CoCuAl [Pm, monoclinic], pressure: 2.5 GPa by CHGNet 0.3.0 (machine-learned potential) => volume per atom 12.1 A^3/atom
alpha-copper indium diselenide, -2% axial strain in the [001] direction by PET-OMAD-S (machine-learned potential) => volume per atom 24.0 A^3/atom; vs measured: unstrained CuInSe2 (I-42d): volume 24.29 Å³/atom (diffraction)
Li3CuF6 [Pna2_1, orthorhombic] by SevenNet-0 (machine-learned potential) => volume per atom 10.4 A^3/atom
Ba2MnB2O6 [R-3m] by PBE+U => volume per atom 13.3 A^3/atom
Pb2ZrHfO6 [Pmm2] by SevenNet-0 (machine-learned potential) => volume per atom 14.9 A^3/atom
WGeSiO6 [P2, monoclinic] by PBE => volume per atom 18.9 A^3/atom
HfZrSi3 [Cc] by r2SCAN => volume per atom 16.2 A^3/atom
Ni [I4/mmm], at 8 GPa by EAM (force field) (remark: doubtful: it relaxed to a cell whose proportions differ from the given one's by over 8%) => volume per atom 10.3 A^3/atom; vs measured: Ni (Fm-3m) at ambient pressure: volume 10.94 Å³/atom (diffraction)
CsRbMnO2 [P212121] by PBE+U => volume per atom 28.6 A^3/atom
ZnSiO3 [Ibam], started as C2/c by PBEsol => volume per atom 14.0 A^3/atom; vs measured: ZnSiO3 (C2/c): volume 11.05 Å³/atom (diffraction)
CsCdI2Br [Pmmm, orthorhombic], -1.2% axial strain in the [010] direction by LDA => volume per atom 36.2 A^3/atom
Ta3NbRu4 [I4/mmm], +1.2% uniaxial strain along [001] by MACE-MPA-0 (machine-learned potential) => volume per atom 16.3 A^3/atom
hcp Tc [P63/mmc] by WC => volume per atom 14.1 A^3/atom; vs measured: volume 14.30 Å³/atom (diffraction)
InAsO4 [P3121] by PBEsol => volume per atom 15.1 A^3/atom
Cr2NbMoN4 [P3m1, trigonal], (0001) plane strained biaxially by +1.5% by PET-OMat-S (machine-learned potential) => volume per atom 9.7 A^3/atom
SnZnSe2 [I4/mcm, tetragonal] by PET-OMAD-S (machine-learned potential) (remark: doubtful) => volume per atom 20.7 A^3/atom
In2GaAlSe6 [P-6m2, hexagonal] by PBE => volume per atom 25.4 A^3/atom
Mg2CdFeO4 [P4/mmm] by SevenNet-l3i5 (machine-learned potential) => volume per atom 12.3 A^3/atom
2H-WSe2 [P63/mmc] by PET-OMAD-S+D3(BJ) (machine-learned potential) => volume per atom 18.8 A^3/atom; vs measured: volume 20.15 Å³/atom (diffraction)
CsAsI4 [Cmmm, orthorhombic] by r2SCAN => volume per atom 50.4 A^3/atom
rock-salt NbC [Fm-3m] by LDA => volume per atom 10.9 A^3/atom; vs measured: volume 11.16 Å³/atom (diffraction)
GeSi3 [R3m, rhombohedral], (0001) plane strained biaxially by -1% by PBE => volume per atom 20.8 A^3/atom
Sn2Ge2SeS2Te [Pm, monoclinic], Pm ordered phase, 67% dissimilar pairs by MACE-MPA-0 (machine-learned potential) => volume per atom 26.9 A^3/atom
KPrH2 [P-3m1, trigonal] by r2SCAN (remark: doubtful) => volume per atom 19.4 A^3/atom
B6P [R-3m], -0.5% uniaxial strain along [0001] by PET-OMAD-S+D3(BJ) (machine-learned potential) => volume per atom 8.5 A^3/atom
Re2FeCu [Pmm2, orthorhombic], -2.4% axial strain in the [001] direction by MACE-MPA-0 (machine-learned potential) => volume per atom 13.3 A^3/atom
Ag2SeP [R-3m], at 5 GPa by PBE => volume per atom 18.5 A^3/atom
4H-Ge [P63/mmc], +1.5% biaxial strain in the (0001) plane by Tersoff (force field) => volume per atom 23.2 A^3/atom; vs measured: unstrained Ge (Fd-3m): volume 22.64 Å³/atom (298 K, diffraction)
TiSiO4 [C2], +1% biaxial strain in the (001) plane by WC => volume per atom 20.8 A^3/atom
15R-silicon carbide, (0001) plane strained biaxially by +0.75% by Tersoff (force field) => volume per atom 10.5 A^3/atom; vs measured: unstrained SiC (P3m1): volume 10.34 Å³/atom (diffraction)
AlBNAs [P-6m2, hexagonal], pressure: 0.5 GPa by PBE+D3(BJ) => volume per atom 16.2 A^3/atom
Ta2CN [Pmmm], P4/mmm order by PBE => volume per atom 11.0 A^3/atom